Simulation summary

VMo (#129) by optPBE-vdW (remark: without LO-TO splitting) → highest Γ-point phonon frequency 312 cm⁻¹
ordered YSc0.5Ga0.5N2 (#47), at the lattice parameters of Y2ScInN4 by PET-MAD-S 1.6 (machine-learned potential) (remark: without LO-TO splitting) → highest Γ-point phonon frequency 605 cm⁻¹
CsCdSb (#194) by GGA-PBEsol (remark: without LO-TO splitting) → highest Γ-point phonon frequency 160 cm⁻¹
AlAsTe2 (#160) by GGA-PBEsol (remark: without LO-TO splitting) → highest Γ-point phonon frequency 240 cm⁻¹
ordered In0.25Al0.75P0.75Sb0.25 (#25), under biaxial strain of +1.5% in the (001) plane by PET-OMAD-S (machine-learned potential) (remark: without LO-TO splitting) → highest Γ-point phonon frequency 404 cm⁻¹
ScInBiO2 (#107), under biaxial strain of -2.4% in the (001) plane by MACE-MPA-0 (machine-learned potential) (remark: without LO-TO splitting) → highest Γ-point phonon frequency 572 cm⁻¹
Hf2TiGeC4 (#156) by MACE-MPA-0+D3(BJ) (machine-learned potential) (remark: doubtful: it relaxed to a cell whose proportions differ from the given one's by over 8%; without LO-TO splitting) → highest Γ-point phonon frequency 631 cm⁻¹
ZrPd2 (I4/mmm) by N12 (remark: without LO-TO splitting) → highest Γ-point phonon frequency 176 cm⁻¹
tungsten hemiboride (#140) by PET-OMAD-S (machine-learned potential) (remark: without LO-TO splitting) → highest Γ-point phonon frequency 559 cm⁻¹
LaTaO4 (I41/a), +3.6% biaxial strain in the (001) plane, other dimensions held by r²SCAN (remark: without LO-TO splitting) → highest Γ-point phonon frequency 805 cm⁻¹; vs experiment: unstrained LaTaO4 (P21/c): highest zone-centre phonon 832 cm⁻¹ (polycrystal, 97.5% dense, infrared reflectivity fit)
Cs3Au3P2 (#166), uniaxial ε_[11-20] = +2.25%, ε⊥ = 0 by HSE (remark: without LO-TO splitting) → highest Γ-point phonon frequency 295 cm⁻¹
AlB2-type vanadium diboride, applied [0001]–[1-100] shear of +1.5% by r²SCAN (remark: without LO-TO splitting) → highest Γ-point phonon frequency 936 cm⁻¹
Sc3Cu2Zn (P4/mmm), +1% uniaxial strain along [110], other dimensions held by r²SCAN (remark: without LO-TO splitting) → highest Γ-point phonon frequency 238 cm⁻¹
RuAl2 (#63) by GGA-PBEsol (remark: without LO-TO splitting) → highest Γ-point phonon frequency 459 cm⁻¹
TiAg3S4 (P-43m) by GGA-PBEsol (remark: without LO-TO splitting) → highest Γ-point phonon frequency 410 cm⁻¹
BaScAuTe3 (#63) by GGA-PBEsol (remark: without LO-TO splitting) → highest Γ-point phonon frequency 205 cm⁻¹
Nb2RuNi (P4/mmm), on the lattice of W2RuNi by PET-OMat-S (machine-learned potential) (remark: without LO-TO splitting) → highest Γ-point phonon frequency 300 cm⁻¹
Cu5Ni (#123) by HSE (remark: without LO-TO splitting) → highest Γ-point phonon frequency 260 cm⁻¹
Y4AsBiSb2 (Cmmm), -3.6% biaxial strain in the (001) plane by r²SCAN (remark: without LO-TO splitting) → highest Γ-point phonon frequency 217 cm⁻¹
Sc4AsSe3 (Cmmm), +1% biaxial strain in the (001) plane by r²SCAN (remark: without LO-TO splitting) → highest Γ-point phonon frequency 259 cm⁻¹
Na2Rh (Fm-3m) by CHGNet 0.3.0 (machine-learned potential) (remark: without LO-TO splitting) → highest Γ-point phonon frequency 163 cm⁻¹
ordered Sr0.5Ca0.5ZrO3 (#44), at the lattice parameters of SrCaTi2O6 by HSE03+SOC (remark: without LO-TO splitting) → highest Γ-point phonon frequency 954 cm⁻¹
SnGe5Se5Te (#156), 0.5 GPa by HSE (remark: without LO-TO splitting) → highest Γ-point phonon frequency 207 cm⁻¹
hawleyite (cadmium monosulfide) by DFT-LDA (remark: without LO-TO splitting) → highest Γ-point phonon frequency 246 cm⁻¹; vs experiment: CdS (F-43m): highest zone-centre phonon 246 cm⁻¹ (film, 4.1 nm, 100 K, in situ resonant Raman)
InGa2Al3As4Sb2 (#8), ε_[100] = +3%, uniaxial by r²SCAN (remark: without LO-TO splitting) → highest Γ-point phonon frequency 351 cm⁻¹
ordered In0.5Ga0.5P0.5As0.5 (#160), under biaxial strain of -4.5% in the (0001) plane by CHGNet 0.3.0 (machine-learned potential) (remark: without LO-TO splitting) → highest Γ-point phonon frequency 278 cm⁻¹
Sc3S2 (R-3m) by HSE (remark: without LO-TO splitting) → highest Γ-point phonon frequency 339 cm⁻¹
Ag3Cd2BiO6 (#12), under biaxial strain of -3% in the (010) plane by MACE-MPA-0 (machine-learned potential) (remark: without LO-TO splitting) → highest Γ-point phonon frequency 545 cm⁻¹
La2CuSi (Pmmm) by HSE (remark: without LO-TO splitting) → highest Γ-point phonon frequency 229 cm⁻¹
YZn2Al (#166) by PET-MAD-S 1.6 (machine-learned potential) (remark: without LO-TO splitting) → highest Γ-point phonon frequency 330 cm⁻¹
K2ThSnS4 (#10) by PET-MAD-S 1.6 (machine-learned potential) (remark: without LO-TO splitting) → highest Γ-point phonon frequency 297 cm⁻¹
CdZn4Se5 (R3m), -0.75% biaxial strain in the (0001) plane by PET-MAD-S 1.6 (machine-learned potential) (remark: without LO-TO splitting) → highest Γ-point phonon frequency 241 cm⁻¹